Computed values

MgPtVO4 (space group Imma) by PBE+U -> volume 11.8 Å3/atom
ThAu (space group Cmcm) by AM05 -> volume 25.0 Å3/atom
AlB2-type zirconium diboride by PBE -> volume 10.3 Å3/atom [measured: volume = 10.18 Å³/atom (diffraction)]
silicon carbide (SiC) (space group P-6m2) by SevenNet-l3i5 (machine-learned potential) -> volume 8.3 Å3/atom [measured: SiC (R3m): volume = 10.33 Å³/atom (diffraction)]
VHfTaSe6 (space group P3m1), +3% biaxial strain in the (0001) plane by PBE+D3(BJ) -> volume 22.3 Å3/atom
GaAlNP (space group P3m1) by PET-OMAD-S (machine-learned potential) -> volume 15.2 Å3/atom
CdZnTe2 (space group P3m1) by PBEsol -> volume 30.8 Å3/atom
CoNi2Si6 (space group P-3m1), (0001) plane strained biaxially by -3% by PET-OMat-S (machine-learned potential) -> volume 12.7 Å3/atom
gallium arsenide (GaAs), under uniaxial strain of +1.6% in the [110] direction by PBE+D3(BJ) -> volume 23.4 Å3/atom [measured: unstrained GaAs (F-43m): volume = 22.59 Å³/atom (diffraction)]
Ta7Mn6B2C6 (space group P6/m) by PBE -> volume 11.3 Å3/atom
SnSiO4 (space group Cmmm), +1% biaxial strain in the (010) plane by SevenNet-l3i5 (machine-learned potential) -> volume 10.3 Å3/atom
Sr2ZnReO6 (space group Fm-3m) by PBE -> volume 12.9 Å3/atom [measured: Sr2ZnReO6 (I4/m): volume = 12.46 Å³/atom (diffraction)]
B2 WMo (space group Pm-3m), started as CsCl type by AM05 -> volume 15.5 Å3/atom
HfW2MoN4 (space group P-3m1), -1.2% biaxial strain in the (11-20) plane by r2SCAN -> volume 10.3 Å3/atom
InGaN2 (space group P3m1), at 6 GPa by revTPSS -> volume 13.2 Å3/atom
Zn6STe5 (space group Cm), (010) plane strained biaxially by -1% by Stillinger-Weber (force field) -> volume 26.6 Å3/atom